First-principles data

According to r2SCAN, AgCs₂AlF₆ [Fm3̄m] (remark: without LO-TO splitting) has a maximum zone-center phonon frequency (no LO-TO splitting) of 542 cm⁻¹.
At the r2SCAN level, ordered Hf₀.₅Ti₀.₅Si₂C₃ [Cm] (remark: without LO-TO splitting) shows a maximum zone-center phonon frequency (no LO-TO splitting) of 808 cm⁻¹.
At the r2SCAN level, Si5C [P3m1] (+0.8% biaxial strain in the (0001) plane) (remark: without LO-TO splitting) shows a maximum zone-center phonon frequency (no LO-TO splitting) of 736 cm⁻¹.
According to HSE06, BaMgZrSe₄ [P4/nbm] (remark: without LO-TO splitting) has a maximum zone-center phonon frequency (no LO-TO splitting) of 338 cm⁻¹.
According to PET-OMat-S (machine-learned potential), MoCo [P4/mmm] (+2% biaxial strain in the (001) plane) (remark: without LO-TO splitting) has a maximum zone-center phonon frequency (no LO-TO splitting) of 213 cm⁻¹.
At the PBEsol level, LiNbO3-type MgTiO3 [R3c] (-1% uniaxial strain along [0001]) (remark: without LO-TO splitting) shows a maximum zone-center phonon frequency (no LO-TO splitting) of 783 cm⁻¹. In experiments on unstrained MgTiO3 (R-3), the highest zone-centre phonon is 714 cm⁻¹ (powder, 293 K, Raman spectroscopy).
At the r2SCAN level, ordered Rb₀.₇₅Li₀.₂₅I₂ [Cm] (remark: without LO-TO splitting) shows a maximum zone-center phonon frequency (no LO-TO splitting) of 323 cm⁻¹.
At the MACE-MPA-0 (machine-learned potential) level, Cu₃Ga₂Al [P4/mmm] (remark: without LO-TO splitting) shows a maximum zone-center phonon frequency (no LO-TO splitting) of 288 cm⁻¹.
At the HSE06 level, CsCl-type PtAl (remark: without LO-TO splitting) shows a maximum zone-center phonon frequency (no LO-TO splitting) of 217 cm⁻¹.
According to MACE-MPA-0 (machine-learned potential), Na₂TlInI₄ [P2/m] (remark: without LO-TO splitting) has a maximum zone-center phonon frequency (no LO-TO splitting) of 124 cm⁻¹.
At the HSE06 level, InVO₄ [F4̄3m] (remark: without LO-TO splitting) shows a maximum zone-center phonon frequency (no LO-TO splitting) of 1030 cm⁻¹. In the lab, InVO4 (Cmcm) shows a highest zone-centre phonon of 918 cm⁻¹ (Raman).
At the PBEsol level, AuCu₆Zn [P4/mmm] (remark: without LO-TO splitting) shows a maximum zone-center phonon frequency (no LO-TO splitting) of 233 cm⁻¹.
At the PBEsol level, PbRuTeO₆ [P312] (at 2.5 GPa) (remark: without LO-TO splitting) shows a maximum zone-center phonon frequency (no LO-TO splitting) of 640 cm⁻¹.
At the PET-MAD-S 1.6 (machine-learned potential) level, BaSrZnMoO₆ [F4̄3m] (remark: without LO-TO splitting) shows a maximum zone-center phonon frequency (no LO-TO splitting) of 804 cm⁻¹.
According to r²SCAN+D3(BJ), WSnS₄ [P6̄m2] (remark: without LO-TO splitting) has a maximum zone-center phonon frequency (no LO-TO splitting) of 414 cm⁻¹.
According to PBEsol, Zr2AuC [R-3m] (remark: without LO-TO splitting) has a maximum zone-center phonon frequency (no LO-TO splitting) of 539 cm⁻¹.